Formula  Symmetry  Case  Theory  Mean atomic volume [Å³ per atom]  expt.
monoclinic Au2AgPt3Ca3Sr3  C2  -  AM05  25  -
trigonal Zr3Ta3CN2  P3m1  -  hybrid DFT (HSE06)  15  -
monoclinic Pb5CdSe6  C2/m  -  DFT (r2SCAN)  28  -
BaO2  Immm  -  vdW-DF3-opt1  18  BaO2 (I4/mmm): volume = 16.52 Å³/atom (diffraction)
MgO2  Pa-3  +3% uniaxial strain along [001]  hybrid DFT (HSE06)  10  -
trigonal Zn2MgTe3  P31m  -  DFT (PBEsol)  30  -
orthorhombic Ga4CaBaO8  Imm2  at 20 GPa  DFT (PBEsol)  12  Ga4CaBaO8 (Imm2) at ambient pressure: volume = 14.01 Å³/atom (293 K, diffraction)
TaVSn2  Imm2  -  hybrid DFT (HSE06)  21  -